First-principles data

Compound, Symmetry, Case, Method, Calculated minimum direct band gap [eV], experiment
cuprite copper(I) oxide, -, under +2.25% shear between [001] and [110], HSE, 1.935, "unstrained Cu2O (cuprite, Pn-3m): band gap 2.2 eV"
tin disulfide, -, "two-dimensional crystal, ε_biax = +2% in plane", TPSS, 1.910, -
wurtzite gallium nitride, -, +2% biaxial strain parallel to (0001), GW (G0W0 from PBE), 2.481, "unstrained GaN (hexagonal, P63mc): band gap 3.44 eV (298 K)"
rhombohedral zirconium hafnium sulfide ZrHfS₄, "R3̄m, no. 166", -, r²SCAN, 0.315, -
monoclinic Cd₄SSeTe₂, "Pm, no. 6", under an applied pressure of 1 GPa, HSE06@PBE, 0.800, -
AlGaHfMoO8, Cm, +1.2% biaxial strain in the (010) plane, GGA-PBEsol, 1.921, -
tetragonal strontium hafnium zirconium oxide Sr₃Hf₂ZrO₉, "P4/mmm, no. 123", -, HSE06@PBE, 5.713, -
trigonal barium strontium tantalum oxide Ba₃SrTa₂O₉, "P3̄m1, no. 164", -0.8% biaxial strain parallel to (112̄0), HSEsol, 5.030, -
MgAg2SiS4, I-4, -, BLYP, 1.878, -
tetragonal strontium magnesium molybdate, -, -, HSE06@PBE, 4.095, "band gap 2.7 eV (powder, diffuse reflectance)"
SnSO4, Pnma, at 6 GPa, GGA-PBE, 3.893, -
AlBAs2, P3m1, -, HSE, 1.031, -
RbAuO2, Cmcm, -, HSE06@PBE, 3.803, -
orthorhombic hafnium zirconium titanium oxide HfZrTi₂O₈, "C222, no. 21", -, revPBE, 2.317, -
tetragonal GeSiC₂, "P4̄m2, no. 115", -, GGA-PBE, 1.861, -
tetragonal SnSiO₄, "I4̄, no. 82", -, GGA-PBEsol, 3.503, -
cubic strontium fluoride, -, -, GW (G0W0 from LDA), 10.41, -
trigonal GeIn₃SbSe₇, "P3m1, no. 156", -2.25% biaxial strain parallel to (0001), PBE0, 1.737, -
SnGe3Se4, -, "sheet, -0.8% biaxial strain in its plane", PBE+SOC, 1.070, -
ZrSi2O6, C222, -, DFT-LDA, 5.218, -
BSb, F-43m, -, GLLB-SC, 2.807, -
chalcopyrite zinc germanium arsenide, -, -0.5% biaxial strain parallel to (110), HSE06@PBE, 0.950, unstrained ZnGeAs2 (I-42d): band gap 1.15 eV
WMoSSe3, P3m1, -, HSE, 1.223, -
rhombohedral scandium zinc aluminum oxide ScZnAlO₄, "R3m, no. 160", -1% biaxial strain parallel to (0001), HSE, 5.101, -
orthorhombic rubidium lanthanum zinc oxide RbLaZnO₃, "Imm2, no. 44", under an applied pressure of 2 GPa, LAK, 1.820, -
GaAlB2N4, P3m1, -, DFT-LDA, 3.106, -
Pb2SSe, P4/mmm, +2% uniaxial strain along [001], LAK, 1.063, "unstrained PbS0.5Se0.5 (alloy, Fm-3m): band gap 0.33 eV (300 K)"
orthorhombic lead bismuth tantalum oxide Pb₂BiTaO₆, "Amm2, no. 38", +2.4% biaxial strain parallel to (001), GGA-PBE, 2.089, -
8H-SiC, P63mc, -0.75% biaxial strain in the (0001) plane, GFN1-xTB (tight binding), 2.836, "unstrained SiC (3C, F-43m): smallest direct gap 6.0 eV (298 K)"
orthorhombic GeSi₂O₆, "C222, no. 21", -1% biaxial strain parallel to (001), HSE06@PBE, 6.447, -
trigonal aluminium phosphate, "P3₁21, no. 152", at the lattice parameters of AlAsO₄, DFT-LDA, 5.245, -
NaZnCO3F, P-6m2, at 2 GPa, GGA-PBE, 2.163, -